Simulation summary

| Crystal | Symmetry | System | Theory | Result | experiment |
|---|---|---|---|---|---|
| Na3PO2S2 | Cm | - | a learned potential, harmonic, on a structure that the potential relaxed and DFT didn't | lowest optical phonon at Γ (negative if imaginary) by a learned potential 101 cm⁻¹; highest phonon at Γ without the LO shift by a learned potential 1095 cm⁻¹; lowest phonon among the waves that double the cell (negative if imaginary) by a learned potential 46 cm⁻¹; most imaginary phonon (negative, or 0 if there is none) by a learned potential 0 cm⁻¹; top of the phonon spectrum by a learned potential 1127 cm⁻¹; mean phonon frequency by a learned potential 310 cm⁻¹ | - |
| Nb2BaSi3O12 | P213 | - | a learned potential, harmonic, on a structure that the potential relaxed and DFT didn't | lowest optical phonon at Γ (negative if imaginary) by a learned potential -4 cm⁻¹; highest phonon at Γ without the LO shift by a learned potential 1169 cm⁻¹; lowest phonon among the waves that double the cell (negative if imaginary) by a learned potential -28 cm⁻¹; most imaginary phonon (negative, or 0 if there is none) by a learned potential -28 cm⁻¹; top of the phonon spectrum by a learned potential 1172 cm⁻¹ | - |
| Al4Au4Na | I422 | element: Na | a learned potential, harmonic, on a structure that the potential relaxed and DFT didn't | lowest optical phonon at Γ (negative if imaginary) by a learned potential 39 cm⁻¹; highest phonon at Γ without the LO shift by a learned potential 396 cm⁻¹; lowest phonon among the waves that double the cell (negative if imaginary) by a learned potential 21 cm⁻¹; most imaginary phonon (negative, or 0 if there is none) by a learned potential 0 cm⁻¹; top of the phonon spectrum by a learned potential 401 cm⁻¹; mean phonon frequency by a learned potential 175 cm⁻¹ | - |
| AlBe3Pd4 | P4/mmm | element: Be | a learned potential, harmonic, on a structure that the potential relaxed and DFT didn't | lowest optical phonon at Γ (negative if imaginary) by a learned potential 74 cm⁻¹; highest phonon at Γ without the LO shift by a learned potential 455 cm⁻¹; lowest phonon among the waves that double the cell (negative if imaginary) by a learned potential 42 cm⁻¹; most imaginary phonon (negative, or 0 if there is none) by a learned potential 0 cm⁻¹; top of the phonon spectrum by a learned potential 455 cm⁻¹; mean phonon frequency by a learned potential 250 cm⁻¹ | - |
| Cu9BaP2 | I4/mmm | - | a learned potential, harmonic, on a structure that the potential relaxed and DFT didn't | lowest optical phonon at Γ (negative if imaginary) by a learned potential -7 cm⁻¹; highest phonon at Γ without the LO shift by a learned potential 333 cm⁻¹; lowest phonon among the waves that double the cell (negative if imaginary) by a learned potential -18 cm⁻¹; most imaginary phonon (negative, or 0 if there is none) by a learned potential -18 cm⁻¹; top of the phonon spectrum by a learned potential 333 cm⁻¹ | - |
| BaCd2P2 | P-3m1 | - | a learned potential, harmonic, on a structure that the potential relaxed and DFT didn't | lowest optical phonon at Γ (negative if imaginary) by a learned potential 73 cm⁻¹; highest phonon at Γ without the LO shift by a learned potential 266 cm⁻¹; lowest phonon among the waves that double the cell (negative if imaginary) by a learned potential 43 cm⁻¹; most imaginary phonon (negative, or 0 if there is none) by a learned potential 0 cm⁻¹; top of the phonon spectrum by a learned potential 295 cm⁻¹; mean phonon frequency by a learned potential 155 cm⁻¹ | highest zone-centre phonon 262 cm⁻¹ (powder, Raman) |
| ZrMo | Pm-3m | - | a learned potential, harmonic, on a structure that the potential relaxed and DFT didn't | lowest optical phonon at Γ (negative if imaginary) by a learned potential 204 cm⁻¹; highest phonon at Γ without the LO shift by a learned potential 204 cm⁻¹; lowest phonon among the waves that double the cell (negative if imaginary) by a learned potential 92 cm⁻¹; most imaginary phonon (negative, or 0 if there is none) by a learned potential 0 cm⁻¹; top of the phonon spectrum by a learned potential 211 cm⁻¹; mean phonon frequency by a learned potential 136 cm⁻¹ | - |
| BePt2Mg | P4/mmm | element: Pt | a learned potential, harmonic, on a structure that the potential relaxed and DFT didn't | lowest optical phonon at Γ (negative if imaginary) by a learned potential 71 cm⁻¹; highest phonon at Γ without the LO shift by a learned potential 436 cm⁻¹; lowest phonon among the waves that double the cell (negative if imaginary) by a learned potential 53 cm⁻¹; most imaginary phonon (negative, or 0 if there is none) by a learned potential 0 cm⁻¹; top of the phonon spectrum by a learned potential 443 cm⁻¹; mean phonon frequency by a learned potential 227 cm⁻¹ | - |
| PbGe2S4 | Ama2 | - | a learned potential, harmonic, on a structure that the potential relaxed and DFT didn't | lowest optical phonon at Γ (negative if imaginary) by a learned potential 16 cm⁻¹; highest phonon at Γ without the LO shift by a learned potential 410 cm⁻¹; lowest phonon among the waves that double the cell (negative if imaginary) by a learned potential -12 cm⁻¹; top of the phonon spectrum by a learned potential 429 cm⁻¹ | - |
| PbS | Pnma | - | a learned potential, harmonic, on a structure that the potential relaxed and DFT didn't | lowest optical phonon at Γ (negative if imaginary) by a learned potential 23 cm⁻¹; highest phonon at Γ without the LO shift by a learned potential 269 cm⁻¹; lowest phonon among the waves that double the cell (negative if imaginary) by a learned potential 16 cm⁻¹; most imaginary phonon (negative, or 0 if there is none) by a learned potential 0 cm⁻¹; top of the phonon spectrum by a learned potential 269 cm⁻¹; mean phonon frequency by a learned potential 131 cm⁻¹ | PbS (Fm-3m): highest zone-centre phonon 65 cm⁻¹ (at 300 K) |
| Bi2In3 | P-3m1 | - | a learned potential, harmonic, on a structure that the potential relaxed and DFT didn't | lowest optical phonon at Γ (negative if imaginary) by a learned potential 42 cm⁻¹; highest phonon at Γ without the LO shift by a learned potential 102 cm⁻¹; lowest phonon among the waves that double the cell (negative if imaginary) by a learned potential 16 cm⁻¹; most imaginary phonon (negative, or 0 if there is none) by a learned potential 0 cm⁻¹; top of the phonon spectrum by a learned potential 113 cm⁻¹; mean phonon frequency by a learned potential 66 cm⁻¹ | - |
| Pb2Ag2Te3 | Pnma | - | a learned potential, harmonic, on a structure that the potential relaxed and DFT didn't | lowest optical phonon at Γ (negative if imaginary) by a learned potential -24 cm⁻¹; highest phonon at Γ without the LO shift by a learned potential 163 cm⁻¹; lowest phonon among the waves that double the cell (negative if imaginary) by a learned potential -25 cm⁻¹; most imaginary phonon (negative, or 0 if there is none) by a learned potential -25 cm⁻¹; top of the phonon spectrum by a learned potential 164 cm⁻¹ | - |
| AlInPd2 | Fm-3m | - | a learned potential, harmonic, on a structure that the potential relaxed and DFT didn't | lowest optical phonon at Γ (negative if imaginary) by a learned potential 112 cm⁻¹; highest phonon at Γ without the LO shift by a learned potential 219 cm⁻¹; lowest phonon among the waves that double the cell (negative if imaginary) by a learned potential 29 cm⁻¹; most imaginary phonon (negative, or 0 if there is none) by a learned potential 0 cm⁻¹; top of the phonon spectrum by a learned potential 254 cm⁻¹; mean phonon frequency by a learned potential 140 cm⁻¹ | - |
| TaTi2H2 | I4/mmm | element: Ta | PET-OMAD, harmonic (on a structure that the potential relaxed and DFT didn't) | lowest optical phonon at Γ (negative if imaginary) by a learned potential 128 cm⁻¹; highest phonon at Γ without the LO shift by a learned potential 1328 cm⁻¹; lowest phonon among the waves that double the cell (negative if imaginary) by a learned potential 54 cm⁻¹; most imaginary phonon (negative, or 0 if there is none) by a learned potential 0 cm⁻¹; top of the phonon spectrum by a learned potential 1328 cm⁻¹; mean phonon frequency by a learned potential 600 cm⁻¹ | - |
| Ag3KO2 | Ibam | - | a learned potential, harmonic, on a structure that the potential relaxed and DFT didn't | lowest optical phonon at Γ (negative if imaginary) by a learned potential -8 cm⁻¹; highest phonon at Γ without the LO shift by a learned potential 544 cm⁻¹; lowest phonon among the waves that double the cell (negative if imaginary) by a learned potential 21 cm⁻¹; top of the phonon spectrum by a learned potential 591 cm⁻¹ | - |
| ZnPdSc | P-62m | - | a learned potential, harmonic, on a structure that the potential relaxed and DFT didn't | lowest optical phonon at Γ (negative if imaginary) by a learned potential 79 cm⁻¹; highest phonon at Γ without the LO shift by a learned potential 220 cm⁻¹; lowest phonon among the waves that double the cell (negative if imaginary) by a learned potential 29 cm⁻¹; most imaginary phonon (negative, or 0 if there is none) by a learned potential 0 cm⁻¹; top of the phonon spectrum by a learned potential 236 cm⁻¹; mean phonon frequency by a learned potential 145 cm⁻¹ | - |
| Au2Ba6Li | P-62m | - | a learned potential, harmonic, on a structure that the potential relaxed and DFT didn't | lowest optical phonon at Γ (negative if imaginary) by a learned potential -21 cm⁻¹; highest phonon at Γ without the LO shift by a learned potential 256 cm⁻¹; lowest phonon among the waves that double the cell (negative if imaginary) by a learned potential -21 cm⁻¹; most imaginary phonon (negative, or 0 if there is none) by a learned potential -21 cm⁻¹; top of the phonon spectrum by a learned potential 263 cm⁻¹ | - |
| Cu8Sr4P15 | C2/c | element: Sr | a learned potential, harmonic, on a structure that the potential relaxed and DFT didn't | lowest optical phonon at Γ (negative if imaginary) by a learned potential 48 cm⁻¹; highest phonon at Γ without the LO shift by a learned potential 467 cm⁻¹; lowest phonon among the waves that double the cell (negative if imaginary) by a learned potential 45 cm⁻¹; most imaginary phonon (negative, or 0 if there is none) by a learned potential 0 cm⁻¹; top of the phonon spectrum by a learned potential 467 cm⁻¹; mean phonon frequency by a learned potential 220 cm⁻¹ | - |
| WVRbO6 | Ima2 | element: Rb | a learned potential, harmonic, on a structure that the potential relaxed and DFT didn't | lowest optical phonon at Γ (negative if imaginary) by a learned potential -86 cm⁻¹; highest phonon at Γ without the LO shift by a learned potential 968 cm⁻¹; lowest phonon among the waves that double the cell (negative if imaginary) by a learned potential -78 cm⁻¹; most imaginary phonon (negative, or 0 if there is none) by a learned potential -86 cm⁻¹; top of the phonon spectrum by a learned potential 993 cm⁻¹ | - |
| Zn3Cu2Y | P6/mmm | element: Y | a learned potential, harmonic, on a structure that the potential relaxed and DFT didn't | lowest optical phonon at Γ (negative if imaginary) by a learned potential 78 cm⁻¹; highest phonon at Γ without the LO shift by a learned potential 267 cm⁻¹; lowest phonon among the waves that double the cell (negative if imaginary) by a learned potential 71 cm⁻¹; most imaginary phonon (negative, or 0 if there is none) by a learned potential 0 cm⁻¹; top of the phonon spectrum by a learned potential 287 cm⁻¹; mean phonon frequency by a learned potential 144 cm⁻¹ | - |
| LiBO2 | Pna21 | - | a learned potential, harmonic, on a structure that the potential relaxed and DFT didn't | lowest optical phonon at Γ (negative if imaginary) by a learned potential 256 cm⁻¹; highest phonon at Γ without the LO shift by a learned potential 1150 cm⁻¹; lowest phonon among the waves that double the cell (negative if imaginary) by a learned potential 164 cm⁻¹; most imaginary phonon (negative, or 0 if there is none) by a learned potential 0 cm⁻¹; top of the phonon spectrum by a learned potential 1275 cm⁻¹; mean phonon frequency by a learned potential 630 cm⁻¹ | - |
| PbBaCl4 | P4/mmm | - | a learned potential, harmonic, on a structure that the potential relaxed and DFT didn't | lowest optical phonon at Γ (negative if imaginary) by a learned potential 14 cm⁻¹; highest phonon at Γ without the LO shift by a learned potential 210 cm⁻¹; lowest phonon among the waves that double the cell (negative if imaginary) by a learned potential 8 cm⁻¹; most imaginary phonon (negative, or 0 if there is none) by a learned potential 0 cm⁻¹; top of the phonon spectrum by a learned potential 222 cm⁻¹; mean phonon frequency by a learned potential 118 cm⁻¹ | - |
| InSbSe2 | R3m | - | a learned potential, harmonic, on a structure that the potential relaxed and DFT didn't | lowest optical phonon at Γ (negative if imaginary) by a learned potential 51 cm⁻¹; highest phonon at Γ without the LO shift by a learned potential 177 cm⁻¹; lowest phonon among the waves that double the cell (negative if imaginary) by a learned potential 24 cm⁻¹; most imaginary phonon (negative, or 0 if there is none) by a learned potential 0 cm⁻¹; top of the phonon spectrum by a learned potential 196 cm⁻¹; mean phonon frequency by a learned potential 90 cm⁻¹ | - |
| BaGe3Se6 | P1 | element: Ba | PET-MAD, harmonic (on a structure that the potential relaxed and DFT didn't) | lowest optical phonon at Γ (negative if imaginary) by a learned potential 35 cm⁻¹; highest phonon at Γ without the LO shift by a learned potential 309 cm⁻¹; lowest phonon among the waves that double the cell (negative if imaginary) by a learned potential 11 cm⁻¹; most imaginary phonon (negative, or 0 if there is none) by a learned potential 0 cm⁻¹; top of the phonon spectrum by a learned potential 317 cm⁻¹; mean phonon frequency by a learned potential 136 cm⁻¹ | - |
| SnRuZrLi | F-43m | - | a learned potential, harmonic, on a structure that the potential relaxed and DFT didn't | lowest optical phonon at Γ (negative if imaginary) by a learned potential 148 cm⁻¹; highest phonon at Γ without the LO shift by a learned potential 401 cm⁻¹; lowest phonon among the waves that double the cell (negative if imaginary) by a learned potential 95 cm⁻¹; most imaginary phonon (negative, or 0 if there is none) by a learned potential 0 cm⁻¹; top of the phonon spectrum by a learned potential 407 cm⁻¹; mean phonon frequency by a learned potential 205 cm⁻¹ | - |
| PdKCs | P63/mmc | element: Cs | PET-OMAD, harmonic (on a structure that the potential relaxed and DFT didn't) | lowest optical phonon at Γ (negative if imaginary) by a learned potential -55 cm⁻¹; highest phonon at Γ without the LO shift by a learned potential 131 cm⁻¹; lowest phonon among the waves that double the cell (negative if imaginary) by a learned potential -44 cm⁻¹; most imaginary phonon (negative, or 0 if there is none) by a learned potential -55 cm⁻¹; top of the phonon spectrum by a learned potential 134 cm⁻¹ | - |
| Cu9K2Se8 | C2/m | element: K | a learned potential, harmonic, on a structure that the potential relaxed and DFT didn't | lowest optical phonon at Γ (negative if imaginary) by a learned potential 23 cm⁻¹; highest phonon at Γ without the LO shift by a learned potential 329 cm⁻¹; lowest phonon among the waves that double the cell (negative if imaginary) by a learned potential 11 cm⁻¹; most imaginary phonon (negative, or 0 if there is none) by a learned potential 0 cm⁻¹; top of the phonon spectrum by a learned potential 333 cm⁻¹; mean phonon frequency by a learned potential 134 cm⁻¹ | - |
| ZrBa2Si2O8 | P4bm | - | a learned potential, harmonic, on a structure that the potential relaxed and DFT didn't | lowest optical phonon at Γ (negative if imaginary) by a learned potential 46 cm⁻¹; highest phonon at Γ without the LO shift by a learned potential 1053 cm⁻¹; lowest phonon among the waves that double the cell (negative if imaginary) by a learned potential -26 cm⁻¹; most imaginary phonon (negative, or 0 if there is none) by a learned potential -38 cm⁻¹; top of the phonon spectrum by a learned potential 1121 cm⁻¹ | - |
| NbLi2Si | I4/mmm | - | PET-MAD, harmonic, on a structure that the potential relaxed and DFT didn't | lowest optical phonon at Γ (negative if imaginary) by a learned potential 103 cm⁻¹; highest phonon at Γ without the LO shift by a learned potential 433 cm⁻¹; lowest phonon among the waves that double the cell (negative if imaginary) by a learned potential -114 cm⁻¹; most imaginary phonon (negative, or 0 if there is none) by a learned potential -114 cm⁻¹; top of the phonon spectrum by a learned potential 448 cm⁻¹ | - |
| HgAg2F4 | I-42d | - | a learned potential, harmonic, on a structure that the potential relaxed and DFT didn't | lowest optical phonon at Γ (negative if imaginary) by a learned potential 35 cm⁻¹; highest phonon at Γ without the LO shift by a learned potential 402 cm⁻¹; lowest phonon among the waves that double the cell (negative if imaginary) by a learned potential 16 cm⁻¹; most imaginary phonon (negative, or 0 if there is none) by a learned potential -25 cm⁻¹; top of the phonon spectrum by a learned potential 403 cm⁻¹ | - |
| Tc3Ti4Zr | P4/mmm | - | a learned potential, harmonic, on a structure that the potential relaxed and DFT didn't | lowest optical phonon at Γ (negative if imaginary) by a learned potential 58 cm⁻¹; highest phonon at Γ without the LO shift by a learned potential 317 cm⁻¹; lowest phonon among the waves that double the cell (negative if imaginary) by a learned potential 28 cm⁻¹; most imaginary phonon (negative, or 0 if there is none) by a learned potential 0 cm⁻¹; top of the phonon spectrum by a learned potential 319 cm⁻¹; mean phonon frequency by a learned potential 185 cm⁻¹ | - |
| PdIrLi2 | R-3m | - | a learned potential, harmonic, on a structure that the potential relaxed and DFT didn't | lowest optical phonon at Γ (negative if imaginary) by a learned potential 41 cm⁻¹; highest phonon at Γ without the LO shift by a learned potential 466 cm⁻¹; lowest phonon among the waves that double the cell (negative if imaginary) by a learned potential 24 cm⁻¹; most imaginary phonon (negative, or 0 if there is none) by a learned potential 0 cm⁻¹; top of the phonon spectrum by a learned potential 493 cm⁻¹; mean phonon frequency by a learned potential 250 cm⁻¹ | - |